{"compound": "Nb1 Ni2", "space_group": "Fd3̄m", "method": "DFT (r2SCAN)", "volume [Å³ per atom]": 12.7}
{"compound": "BeTe", "space_group": "P-3m1", "method": "PBEsol+D3(BJ)", "calculated band gap [eV]": 2.57, "expt.": "BeTe (F-43m): band gap = 2.8 eV (indirect)"}
{"compound": "pyrite-type PdSe₂", "method": "LDA (VWN)", "calculated band gap [eV]": 0.00, "expt.": "PdSe2 (layered pentagonal, Pbca): band gap = 0.49 eV (300 K, photoconductor spectral response)"}
{"compound": "N3 Ta2 Ti1", "space_group": "P6̄2c", "method": "LAK", "energy of formation [eV per atom]": -1.42}